Simulation summary

With DFT (r2SCAN), we obtain for MoRh3Al2 (P4/mmm) a lattice parameter a of 2.868 angstrom, a c-axis lattice parameter of 9.938 angstrom, a D_calc of 9.318 g/cm^3 and an average nearest-neighbor distance ⟨d_NN⟩ of 2.585 angstrom.

Calculations on trigonal ordered Ga0.25Al0.75N (P3m1) (pressure: 10 GPa) with DFT (r2SCAN) yield a lattice parameter a of 3.081 angstrom, a c-axis lattice parameter of 9.916 angstrom, a D_calc of 4.210 g/cm^3, an average nearest-neighbor distance ⟨d_NN⟩ of 1.871 angstrom, a shortest bond length from Ga to its first coordination sphere of 1.898 angstrom and a largest Ga–ligand distance in the first coordination shell of 1.940 angstrom.

With hybrid DFT (HSE06), we obtain for Cd4SeTe3 (Pm) a lattice parameter a of 7.470 angstrom, a lattice parameter b of 4.564 angstrom, a c-axis lattice parameter of 7.905 angstrom, a D_calc of 5.615 g/cm^3, an average nearest-neighbor distance ⟨d_NN⟩ of 2.753 angstrom and a lattice angle β of the conventional cell of 90.03 °.

With DFT (r2SCAN), we obtain for HfNbAg (P4/nmm) a lattice parameter a of 3.408 angstrom, a c-axis lattice parameter of 9.732 angstrom, a D_calc of 11.15 g/cm^3 and an average nearest-neighbor distance ⟨d_NN⟩ of 2.864 angstrom.

With DFT (r2SCAN), we obtain for orthorhombic BaCu4As2 (Cmmm) (pressure: 15 GPa) (remark: doubtful: two programs disagree under PBEsol) a lattice parameter a of 3.947 angstrom and a largest Cu–ligand distance in the first coordination shell of 2.797 angstrom.

Calculations on trigonal Eu2O2Se (P-3m1) (-1% [11-20] uniaxial strain) with DFT-PBEsol yield a lattice parameter a of 3.870 angstrom, a c-axis lattice parameter of 6.951 angstrom, a D_calc of 7.697 g/cm^3, an average nearest-neighbor distance ⟨d_NN⟩ of 2.436 angstrom, a shortest bond length from Eu to its first coordination sphere of 2.293 angstrom and a largest Eu–ligand distance in the first coordination shell of 2.328 angstrom. In experiments on unstrained Eu2O2Se (P-3m1), a = 3.902 Å (single crystal, 100 K, single-crystal X-ray diffraction).

With DFT (r2SCAN), we obtain for rhombohedral Sc4InAl2N7 (R3m) a lattice parameter a of 3.123 angstrom, a c-axis lattice parameter of 53.07 angstrom, a D_calc of 4.964 g/cm^3 and an average nearest-neighbor distance ⟨d_NN⟩ of 2.181 angstrom.

Calculations on YScIn2N4 (P4/mmm) with DFT (r2SCAN) yield a lattice parameter a of 4.684 angstrom, a c-axis lattice parameter of 4.711 angstrom, a D_calc of 6.740 g/cm^3 and an average nearest-neighbor distance ⟨d_NN⟩ of 2.342 angstrom.

Calculations on CuPt-ordered GaAs0.5Sb0.5 with DFT (r2SCAN) yield a lattice parameter a of 4.178 angstrom, a c-axis lattice parameter of 20.48 angstrom, a D_calc of 5.410 g/cm^3, an average nearest-neighbor distance ⟨d_NN⟩ of 2.508 angstrom, a shortest bond length from As to its first coordination sphere of 2.454 angstrom and a largest As–ligand distance in the first coordination shell of 2.529 angstrom.

Calculations on orthorhombic PbZnS2 (Pmn21) with r²SCAN+rVV10 yield a lattice parameter a of 3.922 angstrom, a lattice parameter b of 11.49 angstrom, a c-axis lattice parameter of 4.482 angstrom, a D_calc of 5.535 g/cm^3, an average nearest-neighbor distance ⟨d_NN⟩ of 2.473 angstrom and a shortest bond length from S to its first coordination sphere of 2.262 angstrom.

With DFT (r2SCAN), we obtain for orthorhombic Hf2ZrN (Cmmm) (+2.4% [010] uniaxial strain) a lattice parameter a of 4.815 angstrom, a lattice parameter b of 9.297 angstrom, a c-axis lattice parameter of 3.193 angstrom, a D_calc of 10.74 g/cm^3, an average nearest-neighbor distance ⟨d_NN⟩ of 2.237 angstrom and a shortest bond length from N to its first coordination sphere of 2.180 angstrom.

Calculations on monoclinic SrBi2O4 (C2/m) with r²SCAN+D3(BJ) yield a lattice parameter a of 19.27 angstrom, a lattice parameter b of 4.328 angstrom, a c-axis lattice parameter of 6.037 angstrom, a D_calc of 7.531 g/cm^3, an average nearest-neighbor distance ⟨d_NN⟩ of 2.126 angstrom and a lattice angle β of the conventional cell of 93.90 °. Experiment gives SrBi2O4 (C2/m) a = 19.301, b = 4.356, c = 6.105 Å (X-ray powder diffraction, on the paper's own axes) and a density of 7.392 g/cm³ (from XRD lattice parameters).

Calculations on monoclinic CsKAuP (P21/m) (pressure: 1 GPa) with DFT (r2SCAN) yield a lattice parameter a of 6.167 angstrom, a lattice parameter b of 6.253 angstrom, a c-axis lattice parameter of 6.657 angstrom, a D_calc of 5.454 g/cm^3, an average nearest-neighbor distance ⟨d_NN⟩ of 2.916 angstrom and a shortest bond length from Au to its first coordination sphere of 2.401 angstrom.

Calculations on rhombohedral In3GaPSb3 (R3m) (pressure: 1 GPa) with DFT (r2SCAN) yield a lattice parameter a of 4.417 angstrom, a c-axis lattice parameter of 43.45 angstrom, a D_calc of 5.499 g/cm^3, an average nearest-neighbor distance ⟨d_NN⟩ of 2.653 angstrom, a shortest bond length from Ga to its first coordination sphere of 2.636 angstrom and a largest Ga–ligand distance in the first coordination shell of 2.683 angstrom.

Calculations on trigonal SnSeTe (P-3m1) ((0001) in-plane biaxial strain of -3%) with rVV10 yield a lattice parameter a of 4.119 angstrom, a c-axis lattice parameter of 12.07 angstrom, a D_calc of 6.092 g/cm^3, an average nearest-neighbor distance ⟨d_NN⟩ of 2.935 angstrom, a shortest bond length from Se to its first coordination sphere of 2.858 angstrom and a largest Se–ligand distance in the first coordination shell of 3.525 angstrom.

Calculations on rhombohedral ordered In0.5Ga0.5S (R3m) (+1% [0001] uniaxial strain) with r²SCAN+D3(BJ) yield a lattice parameter a of 3.716 angstrom, a c-axis lattice parameter of 48.29 angstrom, a D_calc of 4.289 g/cm^3, an average nearest-neighbor distance ⟨d_NN⟩ of 2.428 angstrom, a shortest bond length from Ga to its first coordination sphere of 2.369 angstrom and a largest Ga–ligand distance in the first coordination shell of 2.442 angstrom.